Computed values

Within HSE06@PBE, Ba2LaNbO6 (space group C2/m) (+3% uniaxial strain along [001]) is found to have a computed minimum vertical band gap of 4.997 eV.
PbZrO3 (space group Pm-3m) (at 5 GPa) was studied in PBEsol, where its computed minimum vertical band gap equals 2.366 eV.
A sheet of Sb2Te3 was studied in PBEsol, where its computed minimum vertical band gap equals 0.933 eV.
AgLaNb2O7 (space group I-4m2) (at 2.5 GPa) was studied in PBE, where its computed minimum vertical band gap equals 0.701 eV.
Within r2SCAN+rVV10, InTe (space group C2/m) is found to have a computed minimum vertical band gap of 0.446 eV. As measured, InTe (tetragonal TlSe-type, I4/mcm) has a band gap of 0.4 eV (77 K, scanning tunnelling spectroscopy).
Within HSE06, ScInGa2O6 (space group P-3m1) (+2% biaxial strain in the (0001) plane) is found to have a computed minimum vertical band gap of 3.854 eV.
Within PBE, Zn2As2O7 (space group C2/m) (on the lattice of Cd2As2O7) is found to have a computed minimum vertical band gap of 1.323 eV.
Within PBEsol, GeZrTi2O8 (space group P-4m2) is found to have a computed minimum vertical band gap of 1.815 eV.
H2HgGeO4 (space group Pmc21) was studied in HSE06@PBE, where its computed minimum vertical band gap equals 1.922 eV.
ordered InGa0.5Al0.5O3 (space group P-6m2) (-1.5% biaxial strain in the (0001) plane) was studied in PBE0@PBE, where its computed minimum vertical band gap equals 4.311 eV.
H2CdO2 (space group P-3m1) (-1.6% biaxial strain in the (0001) plane) was studied in HSE06@PBE, where its computed minimum vertical band gap equals 3.690 eV.
3R-MoSSe was studied in GFN1-xTB (tight binding) (remark: doubtful: it relaxed to a cell whose proportions differ from the given one's by over 8%), where its computed minimum vertical band gap equals 1.319 eV.
ordered In2S1.5Se1.5 (space group P2/m) (-3% biaxial strain in the (001) plane) was studied in r2SCAN+D3(BJ), where its computed minimum vertical band gap equals 0.543 eV.
GeBrI (space group P3m1) was studied in LAK, where its computed minimum vertical band gap equals 2.507 eV.
YGa3O6 (space group R3) (-2% biaxial strain in the (0001) plane) was studied in HSE06@PBE, where its computed minimum vertical band gap equals 4.615 eV.
HfPtSi (space group F-43m) was studied in HSE06, where its computed minimum vertical band gap equals 2.847 eV.
Within PBEsol0, ordered Zr0.5Ti0.5S2 (space group Pmmn) is found to have a computed minimum vertical band gap of 2.211 eV.
SnZnGe2N4 (space group Cm) was studied in PBE0@PBE, where its computed minimum vertical band gap equals 2.143 eV.
Within PBE, AlBN2 (space group P3m1) is found to have a computed minimum vertical band gap of 5.020 eV.
hexagonal WO3 (space group P6/mmm) was studied in PBEsol, where its computed minimum vertical band gap equals 1.341 eV. Measurements on WO3 (P21/c) find a smallest direct gap of 3.5 eV (direct optical gap, photoelectrochemical).
ordered GeSe0.5S0.5 (space group Pmc21) (-1.2% biaxial strain in the (001) plane) was studied in rev-vdW-DF2, where its computed minimum vertical band gap equals 0.917 eV. In experiments on unstrained GeSe0.5S0.5 (alloy, Pnma), the smallest direct gap is 1.38 eV (polarised absorption and photoreflectance).
Within HSE06@PBE, a sheet of SnSSe (+3% biaxial strain in its plane) is found to have a computed minimum vertical band gap of 2.058 eV.
ordered Si0.5Ge0.5 (space group P21/m) (+2.4% biaxial strain in the (001) plane) was studied in PBEsol, where its computed minimum vertical band gap equals 0.298 eV.
Within revPBE+D3(BJ), AlBNP (space group P-6m2) is found to have a computed minimum vertical band gap of 0.508 eV.
Within B3LYP, SrPbSn2O6 (space group Pmm2) (on the lattice of BaPbSn2O6) is found to have a computed minimum vertical band gap of 3.329 eV.
Within GW (G₀W₀@PBE), ordered AlP0.75As0.25 (space group Amm2) (+2.4% uniaxial strain along [010]) is found to have a computed minimum vertical band gap of 2.014 eV.
Within HSE06@PBE, ordered In0.25Ga0.75N (space group Amm2) is found to have a computed minimum vertical band gap of 1.735 eV. In the lab, In0.25Ga0.75N (alloy, wurtzite, P63mc) shows a band gap of 2.71 eV (film, spectroscopic ellipsometry).
ordered Sn0.5Ge0.5Sb2Te4 (space group C2/m) was studied in rVV10, where its computed minimum vertical band gap equals 0.155 eV.
NaAgNb2O6 (space group R3) was studied in PBEsol, where its computed minimum vertical band gap equals 2.042 eV.
Within B3LYP, LiSbSe2 (space group Cm) (+1.5% biaxial strain in the (001) plane) (remark: doubtful: the step to a band edge, which was taken from another method's bands, may not hold here) is found to have a computed minimum vertical band gap of 0.822 eV.
ordered Cs0.5K0.5Br (space group P-3m1) (+1.5% biaxial strain in the (0001) plane) was studied in PBEsol, where its computed minimum vertical band gap equals 4.236 eV.
Within PBEsol, cubic LaAlO3 (space group Pm-3m) is found to have a computed minimum vertical band gap of 3.512 eV. As measured, LaAlO3 (R-3c) has a band gap of 5.6 eV (single crystal, optical measurement).